How well do first-principles methods describe CaFe2O4-type SrY2O4?

Volume: lab: 14.58 Å³/atom (diffraction) | calculated: HSE12s 14.43 Å³/atom; SevenNet-l3i5 (machine-learned potential) 15.05 Å³/atom; HSE06 14.57 Å³/atom; r2SCAN 14.62 Å³/atom; r2SCAN+rVV10 14.46 Å³/atom; HSEsol 14.18 Å³/atom; PBEsol 14.31 Å³/atom
Transverse speed of sound: lab: 3.479 km/s (polycrystal, 99% dense, ultrasonic pulse-echo) | calculated: r2SCAN, from the elastic constants 3.58 km/s; r2SCAN 3.58 km/s
Longitudinal speed of sound: lab: 6.175 km/s (polycrystal, 99% dense, ultrasonic pulse-echo) | calculated: r2SCAN 6.31 km/s; r2SCAN, from the elastic constants 6.31 km/s